Calculated properties

- La2GaAl4Si (Amm2): optB86b-vdW volume 21.3 Å³ per atom
- Sn6Ge5Si5 (P3m1), +2% biaxial strain in the (0001) plane: r2SCAN energy relative to the unstrained cell 9.275 meV/atom, mean in-plane stress, positive in tension 2.838 GPa
- TaO2 (Fm-3m): SevenNet-0 (machine-learned potential) energy relative to the rutile structure 215.9 meV/atom
- B7N2P2As3 (Cm): PBEsol volume 10.6 Å³ per atom
- Pt4Cu3 (R3): r2SCAN calculated band gap 0.00 eV
- Pb3Sn2SSe4 (R3m), (0001)-plane biaxial strain: -1.5%: r2SCAN lattice constant a 4.231 Å, lattice constant c 53.43 Å, density 7.260 g/cm³, mean distance to the nearest neighbour 3.001 Å, shortest distance from Se to its first shell of neighbours 2.993 Å, longest distance from Se to its first shell of neighbours 3.074 Å
- La2Cu2O5 (Pbam), (100)-plane biaxial strain: -0.8%: HSE06 volume 12.4 Å³ per atom [lab value: unstrained La2Cu2O5 (Pbam): volume 12.44 Å³/atom (10 K, diffraction)]
- Mn2GaS4 (Fd-3m): HSE06 (remark: not the ground state) calculated band gap 0.00 eV
- BiCo2F9 (P321): r2SCAN net moment 0.67 μB per atom
- dinickel germanide (Ni2Ge) (P4/nmm), (001)-plane biaxial strain: -2%: r2SCAN energy relative to the unstrained cell 8.816 meV/atom, mean in-plane stress, positive in tension -6.007 GPa
- lead sulfide (PbS) (I4/mmm): LDA bulk modulus 65 GPa [lab value: PbS (Fm-3m): bulk modulus 62 GPa (298 K, adiabatic)]
- NbW6Al (R-3m): PBEsol volume 15.7 Å³ per atom
- Ga2NSb (P3m1), at 15 GPa: TPSS volume 15.9 Å³ per atom
- Mn4NbGa3 (I4/mmm): MS1 density of states within about 0.2 eV of the Fermi level 0.424 states/eV per atom, spin polarisation near the Fermi level -9.73 %, largest spin moment on one atom 3.345 μB
- MgCd2Zn2O5 (F222): PBEsol volume 13.5 Å³ per atom
- Na4K2I5Cl (C2/m): PBEsol calculated band gap 3.42 eV
- Co3Ni3Pt2 (Pmmm): EAM (force field) volume 11.7 Å³ per atom
- HfTiNi2Si2 (Amm2), (001)-plane biaxial strain: +1.5%: r2SCAN longest distance from Ti to its first shell of neighbours 2.698 Å, strain normal to the (001) plane -1.808 %
- Ge3Sn (Fm-3m): optB88-vdW density of states within about 0.2 eV of the Fermi level 0.591 states/eV per atom
- BaLaCuS2Se (Cmcm): r2SCAN mean electron mass 0.71 electron masses
- Zn8Pb (I4/mmm): HSE06 volume 17.3 Å³ per atom
- FeIr4Mg3 (P4/mmm): MACE-MPA-0 (machine-learned potential) energy of formation -0.23 eV per atom
- Li2LuMnSe4 (P2/m): MGGAC net moment 0.50 μB per atom
- CuCr2SnO6 (R3): r2SCAN density of states within about 0.2 eV of the Fermi level 0.534 states/eV per atom, spin polarisation near the Fermi level 100 %, largest spin moment on one atom 2.878 μB